{"compound": "Cu2S", "space_group": "Pn-3m", "method": "LDA", "atomic volume [Å³/atom]": 18.7, "experiment": "Cu2S (P43212): volume = 15.02 Å³/atom (diffraction)"}
{"compound": "FeSi2", "space_group": "P4/mmm", "system": "+1.5% uniaxial strain along [100]", "method": "rVV10", "atomic volume [Å³/atom]": 12.8, "experiment": "unstrained FeSi2 (P4/mmm): volume = 12.47 Å³/atom (diffraction)"}
{"compound": "InGa5N6", "space_group": "Cm", "system": "[001] axis strained uniaxially by +1%", "method": "PBEsol", "atomic volume [Å³/atom]": 12.1}
{"compound": "TaSi4C5", "space_group": "R3m", "method": "PBEsol", "atomic volume [Å³/atom]": 11.1}
{"compound": "RuIr", "space_group": "P-6m2", "system": "-3% biaxial strain parallel to (0001)", "method": "PBEsol", "atomic volume [Å³/atom]": 13.1}
{"compound": "Sr2HfSnO6", "space_group": "P4/mmm", "system": "at 10 GPa", "method": "MACE-MPA-0+D3(BJ) (machine-learned potential)", "atomic volume [Å³/atom]": 13.0}
{"compound": "ordered GeSe0.25Te0.75", "space_group": "C2/m", "system": "at 4 GPa", "method": "r2SCAN", "atomic volume [Å³/atom]": 23.9}
{"compound": "WTi3O8", "space_group": "C2/m", "system": "-1% biaxial strain parallel to (001)", "method": "LDA", "remark": "doubtful", "atomic volume [Å³/atom]": 10.3}
{"compound": "ReRu", "space_group": "P3m1", "system": "+3% biaxial strain parallel to (0001)", "method": "PET-OMat-S (machine-learned potential)", "atomic volume [Å³/atom]": 15.0}
{"compound": "body-centered cubic V", "system": "at 5 GPa", "method": "SCAN", "atomic volume [Å³/atom]": 12.9, "experiment": "V (Im-3m) at ambient pressure: volume = 13.85 Å³/atom (diffraction)"}
{"compound": "MoPtS3Se", "space_group": "Pm", "method": "rVV10", "atomic volume [Å³/atom]": 20.0}
{"compound": "TiW4", "space_group": "Fmmm", "system": "-1.6% biaxial strain in the (001) plane", "method": "PET-OMat-S (machine-learned potential)", "atomic volume [Å³/atom]": 15.9}
{"compound": "PbSrHfTiO6", "space_group": "F-43m", "method": "MACE-MPA-0 (machine-learned potential)", "atomic volume [Å³/atom]": 13.3}
{"compound": "Nb", "space_group": "Im-3m", "method": "r2SCAN", "atomic volume [Å³/atom]": 18.0, "experiment": "volume = 18.07 Å³/atom (diffraction)"}
{"compound": "Ba2SrSi6N2O12", "space_group": "P3", "system": "at 12 GPa", "method": "PBEsol", "atomic volume [Å³/atom]": 11.8}
{"compound": "HfZr2O6", "space_group": "Immm", "method": "MACE-MPA-0 (machine-learned potential)", "atomic volume [Å³/atom]": 11.3}
{"compound": "Si3As4", "space_group": "I-43d", "method": "PBE+D3(BJ)", "atomic volume [Å³/atom]": 20.4}
{"compound": "NbW3", "space_group": "Cmmm", "method": "PBEsol", "atomic volume [Å³/atom]": 16.1}
{"compound": "Ca2MgOsO6", "space_group": "Fm-3m", "method": "PBEsol", "atomic volume [Å³/atom]": 11.6}
{"compound": "ordered Cd0.75Zn0.25Se", "space_group": "Cm", "system": "-2% biaxial strain parallel to (010)", "method": "Stillinger-Weber (force field)", "atomic volume [Å³/atom]": 25.7}
{"compound": "Ni2Cu3", "space_group": "I4/mmm", "system": "[110] axis strained uniaxially by +2%", "method": "MEAM (force field)", "atomic volume [Å³/atom]": 11.5}
{"compound": "hcp Ru", "space_group": "P6_3/mmc", "system": "+1.5% biaxial strain parallel to (10-10)", "method": "LDA", "atomic volume [Å³/atom]": 13.3, "experiment": "unstrained Ru (P63/mmc): volume = 13.57 Å³/atom (diffraction)"}
{"compound": "ordered HfS1.25Te0.75", "space_group": "Cm", "method": "PBEsol", "atomic volume [Å³/atom]": 24.9}
{"compound": "Nb3W3C2N4", "space_group": "Cm", "system": "+2.25% biaxial strain in the (001) plane", "method": "PBE", "atomic volume [Å³/atom]": 10.9}